Simulation summary

Compound, Symmetry, System, Functional, Average volume per atom [Å³/atom], measured
tetragonal MgCdZn2Te4, "P-4m2, #115", -, MACE-MPA-0 (machine-learned potential), 32.7, -
SiO2, P6222, -0.8% biaxial strain in the (11-20) plane, PBE, 13.9, unstrained SiO2 (P6222): volume = 13.23 Å³/atom (diffraction)
monoclinic Hf3Si3N8, "Pm, #6", -, PBE, 13.6, -
orthorhombic YScGaN3, "Imm2, #44", -, optB88-vdW, 12.2, -
rhombohedral ordered Sn0.5Ge0.5, "R-3m, #166", -, PET-OMat-S (machine-learned potential), 30.4, -
tetragonal Ge2Si, "I-4m2, #119", -1% biaxial strain in the (001) plane, MACE-MPA-0 (machine-learned potential), 22.0, -
gamma-Bi2Sn2O7, -, at 1.5 GPa, PBEsol, 13.5, -
hexagonal TiC, "P63mc, #186", -, GFN1-xTB (tight binding), 10.6, TiC (Fm-3m): volume = 10.13 Å³/atom (diffraction)
cubic WS3, "Pm-3m, #221", -, GFN1-xTB (tight binding), 25.4, -
hexagonal Zr2PbO3, "P-6m2, #187", at 9 GPa, PBEsol, 13.2, -
tetragonal Ce2ZrO6, "I4/mmm, #139", -, CHGNet 0.3.0 (machine-learned potential), 12.8, -
triclinic CsRb3Co2O4, "P-1, #2", -, PBE+U, 24.4, -
rhombohedral ordered Ta0.5Nb0.5C, "R-3m, #166", -, MACE-MPA-0 (machine-learned potential), 11.3, -
CdZn9, Amm2, +1.5% biaxial strain in the (001) plane, SevenNet-0 (machine-learned potential), 16.1, -
cryolite-type Na3InF6, -, -, PBEsol, 13.6, -
TiMoN2, P-3m1, -, rev-vdW-DF2, 9.8, -